First-principles data

We ran HSE on CsF6N (#166) and found that its computed band gap is 4.5 eV.

We ran r²SCAN on Ir2S3 (#60) and found that its magnetic moment is 0.0 μB per atom.

We ran GGA-PBE on LiSe2Tl (#122) and found that its volume per atom is 28 Å³ per atom.

We ran r²SCAN on CHf3Pt3V2 (#193) and found that its site magnetic moment (max.) is 1.40 Bohr magnetons, its spontaneous magnetization is 0.00 T, its spin polarization ratio at the Fermi energy (absolute value) is 0.0 % and its FM stabilisation energy against the most favourable competing order is -55 meV per magnetic atom.

We ran HSE on AgAlMg3S5 (#8) and found that its magnetic moment is 0.0 μB per atom.

When Li3PS4 (#215) is calculated with DD-r²SCANH, the computed band gap is 3.4 eV.

We ran r²SCAN on H3LiPdSr (#194) and found that its crystallographic density Dx is 4.30 g/cm^3, its formation energy with respect to competing phases is 50 meV per atom and its cohesion energy is 2.93 eV atom⁻¹.

When Ag3F8 (#2) is calculated with HSE, the computed band gap is 2.5 eV.

We ran r²SCAN on IrCuBe2 (Fm-3m) and found that its volume per atom is 10 Å³ per atom.

We ran r²SCAN+rVV10 on MnS4Sb2 (#72) and found that its volume per atom is 26 Å³ per atom. In the lab, MnS4Sb2 (Pnma) shows a volume of 22.45 Å³/atom (diffraction).

We ran spin-polarised G0W0 from r²SCAN (with PBE+U's spin-orbit coupling added) on KZnCrO3 (R3m) (start: r²SCAN) and found that its r2SCAN+G0W0 band gap with SOC is 3.70 eV, its splitting between majority- and minority-spin CBMs in r²SCAN-based G0W0 with spin-orbit interaction is 0.11 eV and its r2SCAN+G0W0+SOC separation between the conduction band edge and the lowest unoccupied d state is 0.35 eV.

We ran r²SCAN on CsH3Mg (#59) and found that its H Bader charge is -0.81 e.

We ran r²SCAN on F4HgPb (#166) and found that its magnetic moment is 0.0 μB per atom.

When NO2YZr (#185) is calculated with r²SCAN, the formation energy per atom is -3.2 eV atom⁻¹.

We ran HSE on AcBe2F7 (R-3) and found that its computed smallest valence-to-conduction band separation at the same k-point is 9.87 eV.

We ran r²SCAN on Cr2O8TaW (#3) and found that its volume per atom is 11 Å³ per atom.

When Br4NbOTl (#5) is calculated with vdW-DF3-opt2, the computed offset of the lowest direct gap above the band gap Eg in a free-standing single layer is 0.36 eV, the depth of the highest occupied state below the vacuum level in an isolated layer is 6.82 eV, the vacuum-level shift from one side of a freestanding layer to the other is 0.00 eV, the computed ΔEg (free-standing 1L − bulk) is 0.17 eV and the total magnetic moment per area of an isolated single layer is 0 μB per nm².

We ran GGA-PBEsol on Na2BeB2O5 (C2/c) and found that its magnetic moment is 0.0 μB per atom.

When Co2O5Sr2 (#47) is calculated with r²SCAN, the volume per atom is 13 Å³ per atom. Experimentally, Co2O5Sr2 (Ima2) has a volume of 13.36 Å³/atom (diffraction).

When Ba(OH)Cl·2H2O (#129) is calculated with HSE, the computed band gap is 5.9 eV.

When As2BaFe2 (#139) is calculated with r²SCAN+rVV10, the magnetic moment is 0.0 μB per atom.

We ran r²SCAN+rVV10 on Cl2MoO4Tc (#11) and found that its magnetic moment is 0.0 μB per atom.

When Se3Th (#11) is calculated with r²SCAN+rVV10, the crystallographic density Dx is 6.70 g/cm^3, the formation energy with respect to competing phases is 6 meV per atom and the cohesion energy is 5.18 eV atom⁻¹. When it is measured, the density is 6.69 g/cm³ (ZrSe3 type, directly measured, not X-ray).

When defect chalcopyrite CdIn2Te4 (#82) is calculated with rev-vdW-DF2, the formation energy per atom is -0.3 eV atom⁻¹.